Task: estimate the revTPSS result for Pd3Te2 in R32.
Answer: volume per atom 20.8 Å³ per atom

Task: estimate the r2SCAN result for orthorhombic Ca₅Al₂Sb₆ in #55.
Answer: volume per atom 29.3 Å³ per atom

Q: What does r2SCAN give for orthorhombic La₃Cu₄Ge₄ in #71 (ISPIN = 1)?
A: The volume per atom is 19.8 Å³ per atom.

Task: estimate the r²SCAN+U result for K2Na4Fe2O5 in P42/mnm.
Answer: volume per atom 16.1 Å³ per atom

Task: estimate the r2SCAN result for orthorhombic Ho₈Ni₁₆Al₄₀C in #69 (ISPIN = 1).
Answer: volume per atom 15.9 Å³ per atom

Task: estimate the r2SCAN result for tetragonal Zr₃P in #86.
Answer: volume per atom 19.7 Å³ per atom

Q: What does r²SCAN+rVV10 give for Cr5Ge3C in P63/mcm?
A: The volume per atom is 12.8 Å³ per atom.

Q: What does vdW-DF3-opt2 give for α-GeTe in R3m?
A: The volume per atom is 27.4 Å³ per atom.
Experiment gives GeTe (Fm-3m) a volume of 27.16 Å³/atom (diffraction).

Task: estimate the r2SCAN result for cubic Ba₈Sr₈Ca₈Mo₇TeO₄₈ in #216.
Answer: volume per atom 14.4 Å³ per atom

Q: What does r²SCAN+rVV10 give for rhombohedral SnSbTe₃ in #160?
A: The volume per atom is 32.1 Å³ per atom.

Q: What does r2SCAN give for monoclinic Sn₃SiO₅ in #9 (ISPIN = 1)?
A: The volume per atom is 16.4 Å³ per atom.

Q: What does r2SCAN give for α-Na₂UO₄?
A: The volume per atom is 13.8 Å³ per atom.
When Na2UO4 (Pccn) is measured, the volume is 14.49 Å³/atom (diffraction).

Task: estimate the r2SCAN result for hexagonal ScF₃ in #191.
Answer: volume per atom 17.9 Å³ per atom
In experiments on ScF3 (P6/mmm), the volume is 17.69 Å³/atom (305 K, diffraction).

Task: estimate the r²SCAN+rVV10 result for orthorhombic Tl₂PbSb in #57.
Answer: volume per atom 30.9 Å³ per atom

Task: estimate the r²SCAN+U result for triclinic Li₄Ni₃Sn₅O₁₆ in #1.
Answer: volume per atom 10.9 Å³ per atom

Task: estimate the r2SCAN result for orthorhombic HfB in #63 (ISPIN = 1).
Answer: volume per atom 12.9 Å³ per atom

Q: What does r2SCAN give for LaMnGe2 in Cmcm?
A: The volume per atom is 21.2 Å³ per atom.

Q: What does r2SCAN give for orthorhombic Gd₁₁ScAl₂₀O₄₈ in #22?
A: The volume per atom is 11.0 Å³ per atom.

Q: What does r²SCAN+rVV10 give for orthorhombic Sc₉Te₂ in #36?
A: The volume per atom is 23.7 Å³ per atom.

Task: estimate the r2SCAN result for Ag2TiTeO6 in R3.
Answer: volume per atom 13.2 Å³ per atom

Task: estimate the r²SCAN0 result for rhombohedral Ba₂₄Sr₇SnO₃₂ in #160.
Answer: volume per atom 20.2 Å³ per atom

Task: estimate the r²SCAN+D4 result for 1T-ZrTe2 in P-3m1.
Answer: volume per atom 31.5 Å³ per atom

Q: What does r2SCAN give for orthorhombic ZrTaNi₆ in #51?
A: The volume per atom is 12.4 Å³ per atom.

Q: What does r²SCAN+U give for triclinic PbMg₄Fe₃P₁₆O₄₈ in #2?
A: The volume per atom is 12.5 Å³ per atom.

Task: estimate the r2SCAN result for orthorhombic Sc₆Co₂Al in #71.
Answer: volume per atom 19.6 Å³ per atom

Task: estimate the r²SCANh result for LiTaO3 in P-1 (no spin).
Answer: volume per atom 11.0 Å³ per atom
In the lab, LiTaO3 (R3c) shows a volume of 10.57 Å³/atom (293 K, diffraction).

Q: What does r²SCAN+U+rVV10 give for tetragonal CaCuF₄ in #140?
A: The volume per atom is 12.3 Å³ per atom.
When CaCuF4 (I4/mcm) is measured, the volume is 12.43 Å³/atom (diffraction).

Task: estimate the r²SCAN+U result for triclinic NbV₂O₆ in #1.
Answer: volume per atom 11.4 Å³ per atom

Task: estimate the r2SCAN result for WAlB MAB phase.
Answer: volume per atom 11.5 Å³ per atom

Q: What does r2SCAN give for cubic MnNi₇ in #225?
A: The volume per atom is 10.8 Å³ per atom.

Q: What does r2SCAN give for Ag8Mg3Ga4IrF28 in Pm?
A: The volume per atom is 13.0 Å³ per atom.

Task: estimate the r2SCAN result for hexagonal Al in #194.
Answer: volume per atom 17.5 Å³ per atom
When Al (Fm-3m) is measured, the volume is 16.41 Å³/atom (diffraction).